At the DFT-PBEsol level, neutral antisite antimony on the indium sublattice (site 1 of 3) in In3Ga4AlSb8 (No. 8) (48-atom host supercell, chemical potentials taken from the elemental phases) (remark: doubtful) shows an E_form of 1.27 eV.
At the HSEsol level, MgCd2ZnTe4 (No. 8) shows an average electron effective mass of 0.12 m_0.
According to rSCAN, SrAl2S4 (No. 66) (remark: doubtful: it includes the strain energy of another functional's geometry) has a ΔHf of -1.72 eV/atom.
At the DFT-PBEsol level, Y4Sc3InN8 (No. 44) shows a calculated maximum bandgap in the neighbourhood of the Fermi energy of 0.210 eV and a calculated E_gap (HOMO-LUMO) of 0.210 eV.
According to r²SCAN+rVV10, a neutral Fe vacancy (12-fold site) in Fe7GaN2 (Fm-3m) (40-atom cell) (remark: doubtful) has a M_tot per cell of 66.98 μ_B.
According to HSEsol, a neutral Si-on-Cu antisite in TiCuGeSi (P4/nmm) (32-atom cell) has a DOS near EF (about ±0.4 eV) of 0.227 states/eV per atom.
According to WC, a neutral silicon interstitial in Ge3Si (No. 122) (64-atom supercell, Ge-rich conditions) (remark: doubtful: it includes the strain energy of another functional's geometry) has an E_form of 3.58 eV.
According to DFT-PBEsol, the BaZrPd2Sb2(10-10) surface (No. 164) (11.8 Å thick layer) has a WF of 4.24 eV.
At the DFT-PBEsol level, the HgZn4S4Se(010) surface (No. 44) (7.8 Å thick layer) shows a calculated bandgap of 1.47 eV.
According to DFT (LDA), a neutral missing silicon atom (site 7 of 8) in SnGeSi4 (No. 156) (36 atoms/cell) has a DOS near EF (about ±0.4 eV) of 0.166 states/eV per atom.
At the HSE12s+SOC level, the Heusler HfNi2Al(110) surface (No. 225) (10.6 Å thick layer) shows a calculated bandgap of 0.00 eV. As measured, bulk HfNi2Al (Fm-3m) has a band gap of 0 eV (a metal, no gap).
At the DFT-r2SCAN level, the Ca8PN4(001) surface (No. 216) (10.5 Å thick layer) shows a DOS near EF (about ±0.2 eV) of 0.176 states/eV per atom.